Simulation summary

MnSc2GaO6 (space group P-6m2) was studied in r²SCAN, where its largest atomic moment equals 3.08 μB and its magnetisation equals 0.00 T.

KSn2Br5 (space group No. 140) was studied in r²SCAN+rVV10, where its formation energy equals -1.1 eV per atom.

Within r²SCAN, TlRu2VO8 (space group No. 5) is found to have a largest atomic moment of 1.18 μB and a magnetisation of 0.00 T.

Within r²SCAN, LiOsO3 (lithium osmate) (space group No. 52) is found to have a magnetic moment of 0.0 μB per atom.

Within r²SCAN, Mn3IrC (space group No. 221) is found to have a largest atomic moment of 2.84 μB, a magnetisation of 0.00 T, a size of the spin polarisation at Fermi level of 0.0 % and a lead of parallel spins over the best other order of -208.8 meV per magnetic atom.

BiGaO3 (space group No. 8) was studied in r²SCAN+U, where its calculated least direct gap equals 2.60 eV.

NiMn2F6 (space group No. 162) was studied in PBE, where its density equals 4.20 g/cm³, its energy above competing phases equals 92 meV/atom and its cohesive energy equals 4.25 eV/atom.

Within PBE, DyPd2Sb (space group No. 225) is found to have a formation energy of -0.9 eV per atom.

Within r²SCAN, BaPtO3 (barium platinate) (space group No. 194) is found to have a formation energy of -1.7 eV per atom.

CdXe2Br2 (space group No. 166) was studied in HSE06, where its calculated least direct gap equals 4.51 eV.

Hf4Mo3Al5 (space group No. 187) was studied in r²SCAN, where its density equals 9.05 g/cm³, its energy above competing phases equals -17 meV/atom, its cohesive energy equals 5.44 eV/atom and its states at Fermi level equals 0.47 per eV per atom.

Cs2UHfTe6 (space group Fm-3m) was studied in r²SCAN+rVV10, where its largest atomic moment equals 1.58 μB, its magnetisation equals 0.00 T, its size of the spin polarisation at Fermi level equals 0.0 % and its lead of parallel spins over the best other order equals -18 meV per magnetic atom.

Within PBE, TaReSi (space group No. 46) is found to have a magnetic moment of 0.0 μB per atom.

Ca2Pd2Zn (space group No. 71) was studied in PBE, where its density equals 5.46 g/cm³, its energy above competing phases equals -47 meV/atom, its cohesive energy equals 3.16 eV/atom and its states at Fermi level equals 0.42 per eV per atom.

CuAlCl4 (cuprous aluminum tetrachloride) (space group No. 82) was studied in r²SCAN+rVV10, where its magnetic moment equals 0.0 μB per atom.

Cs2CaSn4 (space group No. 63) was studied in the learned potential PET-MAD, at its own relaxed structure and not DFT's, where its volume in a learned potential, at its own relaxed structure equals 47.71 Å³ per atom, its formation energy in a learned potential, at its own relaxed structures equals -0.352 eV per atom and its energy above rivals in a learned potential, at its own relaxed structures equals 137 meV per atom.

Within r²SCAN, Nb2MoGe2 (space group No. 127) (spin-unpolarized) is found to have a formation energy of -0.3 eV per atom.

Within optB86b-vdW, Ho2NBr3 (space group C2/m) is found to have a volume of 25 Å³ per atom.

ScHS (space group No. 187) was studied in HSEsol, where its magnetic moment equals 0.0 μB per atom.

RbClO3 (rubidium chlorate) (space group No. 160) was studied in HSE06, where its calculated least direct gap equals 7.16 eV and its density equals 2.99 g/cm³. Experiment gives it a density of 3.184 g/cm³ (293 K).

CoSiB (space group No. 62) was studied in a learned potential, on a structure that the potential relaxed and DFT didn't, where its volume by a learned potential, on a structure that it relaxed and DFT didn't equals 9.87 Å³ per atom, its formation energy by a learned potential, on a structure that it relaxed and DFT didn't equals -0.212 eV per atom and its energy above rivals by a learned potential, on a structure that it relaxed and DFT didn't equals 160 meV per atom.

Ce3Si5P (space group No. 189) was studied in PBE, where its magnetic moment equals 0.0 μB per atom.

Within r²SCAN+D4, Hg3SeS2 (space group No. 5) is found to have a density of 8.17 g/cm³ and an energy above competing phases of 4 meV/atom.

Within r²SCAN+U, MnFe2O4 (manganese ferrite) (space group No. 24) is found to have a formation energy of -1.8 eV per atom. As measured, MnFe2O4 (Fd-3m) has a formation enthalpy of -1230 kJ/mol (298 K, thermochemical tables).

Within r²SCAN+rVV10, TlRhSn2S6 (space group No. 12) is found to have a density of 4.78 g/cm³, an energy above competing phases of -36 meV/atom and a cohesive energy of 3.95 eV/atom.

Within r²SCAN, BaSrSiO4 (space group No. 36) is found to have a magnetic moment of 0.0 μB per atom.

tetragonal BiOBr (space group P4/nmm) was studied in HSE06, where its calculated least direct gap equals 3.27 eV and its calculated band gap with spin-orbit coupling equals 2.67 eV. In the lab, BiOBr (P4/nmm) shows a smallest direct gap of 3.0 eV (293 K, optical absorption) and a band gap of 2.75 eV.

Y2CoRu3 (space group No. 166) was studied in r²SCAN, where its calculated band gap equals 0.0 eV.

Cr2V3Se6 (space group No. 12) was studied in r²SCAN, where its calculated band gap equals 0.3 eV.

Within r²SCAN, CsHP2O6 (space group No. 1) is found to have a density of 2.88 g/cm³ and a cohesive energy of 4.85 eV/atom.

RbMnCrF6 (space group No. 216) was studied in r²SCAN, where its magnetic moment equals 0.9 μB per atom.

Within HSE06, BaLu2NiO5 (space group No. 71) is found to have a calculated least direct gap of 3.91 eV.